{"formula": "Zn2CdTe3", "sg": "Imm2", "case": "temperature: 900, bands: hse06, carriers: holes, doping: 19", "xc": "r²SCAN's bands fitted to HSE06's (with spin-orbit coupling)", "electronic band gap used (HSE06 hybrid functional, spin-orbit effects included) [eV]": 1.69}
{"formula": "foordite (tin niobate)", "xc": "r²SCANh", "calculated min. direct gap [eV]": 2.65, "D_calc [g cm⁻³]": 5.72, "energy relative to the most stable decomposition products [meV atom⁻¹]": -23}
{"formula": "zinc-blende ZnS", "xc": "a model fitted to full electron-phonon transport (PBEsol, on bands fitted to HSE06's)", "n-type PF_max (averaged over directions, model fitted to full electron-phonon matrix elements) [μW/(cm K²)]": 4.3}
{"formula": "BeCu2SiTe4", "sg": "I-42m", "xc": "HSE06+D3", "calculated band gap [eV]": 0.91}
{"formula": "ilmenite sodium bismuthate(V)", "xc": "r²SCAN+rVV10", "volume per atom [A^3/atom]": 14.1, "observed": "volume = 14.31 Å³/atom (diffraction)"}
{"formula": "Pr6MoO12", "sg": "R-3", "xc": "HSE06 hybrid DFT", "remark": "4f levels left out", "calculated band gap [eV]": 3.46}
{"formula": "CdBeTe2", "sg": "I-42d", "xc": "derived from AMSET without the carriers' screening of phonons (r²SCAN's bands fitted to HSE06's, with spin-orbit coupling), and from the phonons' Boltzmann equation (r²SCAN)", "figure of merit zT at 600 K and optimal hole doping, with κl scaled from its 300 K value": 0.215}
{"formula": "Sc5N4(001) surface", "sg": "I4/m", "xc": "r2SCAN meta-GGA", "work function φ [eV]": 2.49}
{"formula": "CuHf2Si4(151) surface", "sg": "Cmcm", "xc": "r²SCAN+rVV10", "E_surf [J/m2]": 2.10}
{"formula": "δ-Al3FeSi2", "sg": "Pbcn", "xc": "r2SCAN meta-GGA", "D_calc [g cm⁻³]": 3.76, "energy relative to the most stable decomposition products [meV atom⁻¹]": 16, "cohesive energy per atom [eV atom⁻¹]": 4.28, "N(EF) [per eV per atom]": 0.29}
{"formula": "Rh5Ge3", "sg": "Pbam", "xc": "r²SCAN, from the optical spectrum", "free-carrier plasma frequency ωp [eV]": 2.55}
{"formula": "Zr2GeTe(10-10) surface", "sg": "P63/mmc", "xc": "r2SCAN meta-GGA", "E_surf [J/m2]": 1.14}
{"formula": "NbSe5", "sg": "Cmcm", "xc": "r²SCAN, from the optical spectrum", "free-carrier plasma frequency ωp [eV]": 3.44}
{"formula": "Cr2Nb2C3(201) surface", "sg": "C2/m", "xc": "r2SCAN meta-GGA", "work function φ [eV]": 3.85}
{"formula": "ordered PbHf0.75Ti0.25O3", "sg": "Pm", "xc": "r²SCANh, of the electrons alone, at long wavelengths", "birefringence magnitude": 0.055, "refractive index n": 2.298}
{"formula": "Ir2Sr4O9", "sg": "P-3m1", "xc": "r2SCAN meta-GGA", "remark": "the magnetic order is undecided", "magnetization M [μ_B/atom]": 0.27}
{"formula": "WBSe", "sg": "R-3m", "xc": "r²SCAN+rVV10", "shear modulus μ [GPa]": 50, "E [GPa]": 126}
{"formula": "Al2CoFe4", "sg": "I4/mmm", "xc": "phonons alone in PBEsol, with the spins held in order, at 300 K", "phonon contribution to the electrical resistivity at 300 K [μΩ-cm]": 32.13, "electron MFP for e-ph scattering ℓe-ph(300 K) [nm]": 6.0}
{"formula": "Sr3MgTa2O9", "sg": "P-3m1", "xc": "MPB, on r²SCAN with the gap of HSE06", "shortest wavelength with anomalous dispersion in a waveguide [nm]": 604}
{"formula": "CsMgH3", "sg": "R-3m", "xc": "DD-r²SCANH with spin-orbit coupling", "calculated band gap [eV]": 5.08}
{"formula": "Sc4SbTe4", "sg": "C2/m", "xc": "Eliashberg theory (on r²SCAN's linear response, with PBEsol's spin-orbit correction)", "electronic heat capacity coefficient calculated with r2SCAN, after any correction for spin-orbit interaction [mJ/(mol K²)]": 7.93, "Tc (anisotropic Eliashberg, r2SCAN, any SOC correction included) [K]": 0.0, "EPC constant λ": 0.18, "isotropic Eliashberg Tc [K]": 0.0, "λ⟨ω²⟩ (r2SCAN, with any SOC correction) [meV²]": 67, "logarithmic moment ω_log of the Eliashberg spectral function at the r2SCAN level, after any spin-orbit correction [meV]": 15.9}
{"formula": "VGa2O4", "sg": "P4122", "case": "temperature: 300, grain: 50, mass of: Ga, mass: 27.0", "xc": "Boltzmann equation in r²SCAN+U, with Ga's mass set to 27", "mean relative phonon linewidth at 300 K (BTE, r2SCAN+U, one element's mass changed) [%]": 0.61, "coherence fraction κC/κL at 300 K (r2SCAN+U, BTE, one element's mass changed) [%]": 2.04, "ratio of four-phonon to total scattering for heat-transporting modes at T = 300 K in an r2SCAN+U BTE calculation with the mass of one atomic species altered [%]": 2.1, "mean free path above which phonons carry half of the heat at 300 K (Boltzmann transport equation, r²SCAN+U, altered mass for one element) [nm]": 145.2}
{"formula": "Ca2FeAlPO3", "sg": "P4/nmm", "xc": "r2SCAN meta-GGA", "volume per atom [A^3/atom]": 12.8}
{"formula": "SnHf3O8", "sg": "P2", "case": "carriers: holes", "xc": "HSE06 with spin-orbit coupling where it matters, at 300 K", "hole density-of-states effective mass (HSE06) [mₑ]": 5.76}